Formula; Space group; Case; Functional; Result; expt.
titanium iridium oxide TiIrO4; Cmmm; (010) surface; DFT (r2SCAN); adsorption energy of whole H2O in r2SCAN -1.09 eV; -
ZrSiS; P4/nmm; -; r2SCAN, Reuss's bound at 300 K; Reuss bulk modulus at 300 K by r2SCAN 126.5 GPa; bulk modulus = 141 GPa (tetragonal PbFCl-type, high-pressure synchrotron XRD)
MnNi4Zn3; I4/mmm; (101) surface, slab: large; learned potential, on a structure that it relaxed and DFT didn't; "adsorption energy of H by a learned potential, on a structure that it relaxed and DFT didn't -0.655 eV; adsorption energy of CO by a learned potential, on a structure that it relaxed and DFT didn't -1.37 eV; adsorption energy of H less that of CO by a learned potential, on a structure that it relaxed and DFT didn't 0.72 eV"; -
barium copper oxide BaCu3O4; Cmmm; -; DFT (r2SCAN); "elongation of the equilibrium shape 1.06; flatness of the equilibrium shape 1.63; share of the equilibrium shape on its main form of face 54 %; mean surface energy of the equilibrium shape 0.74 J/m²; formation energy of a 5 nm particle -1.212 eV per atom; sphericity of the equilibrium shape 0.88"; -